Simulation summary

formula	space group	case	method	result	experiment
monoclinic CoAl₂	P2/m	(001) facet, 12.7 Å slab	DFT-PBE	electronic DOS in a window of about ±0.2 eV centered on the Fermi energy 0.592 states/eV per atom	-
trigonal tin dioxide (SnO₂)	P3₂21	(0001) facet, 6.4 Å slab	PBE+D3	ionisation energy 7.97 eV	SnO2 (rutile, P42/mnm): ionisation energy 8.5 eV
Co2NiSi6	Immm	(100) surface, 5.7 Å film	vdW-DF-cx	E_vac − E_F 4.81 eV	-
WMoTe₄	-	isolated sheet	DFT-r2SCAN	electronic DOS in a window of about ±0.4 eV centered on the Fermi energy 0.197 states/eV per atom	-
1T-LiTiS2	P-3m1	(10-10) surface, 8.8 Å film	DFT-PBE	electronic DOS in a window of about ±0.2 eV centered on the Fermi energy 0.445 states/eV per atom	-
trigonal K₂SnGeSb₂	P3m1	Bi on the Sn site (Bi_Sn) (site 1 of 2), 1 in every 8 substituted	DFT-PBEsol	substitution energy 0.57 eV	-
monoclinic GeSiN₂O	P2₁	(100) facet, 14.5 Å slab	DFT-PBE	ionisation energy 6.76 eV	-
WC-type NbN	P-6m2	(11-20) surface, 7.3 Å film	DFT (LDA)	E_vac − E_F 4.30 eV	NbN (phase not stated): work function 3.92 eV
monoclinic WMoSSe₃	Cm	isolated sheet, 2-layer slab	PBE+D3(BJ)	harmonic average of the effective mass of holes over crystal directions 1.298 m0	-
trigonal AgCuAl₃	P3m1	-	PET-OMat-S (machine-learned potential)	volume 16.6 Å³/atom	-
orthorhombic FeAlF₅	Immm	(100) facet, 3.6 Å slab	vdW-DF-C09	theoretical electronic band gap 0.32 eV	-
PbFCl-type samarium oxychloride	-	-	DFT-r2SCAN	maximum local spin moment 4.929 Bohr magnetons	-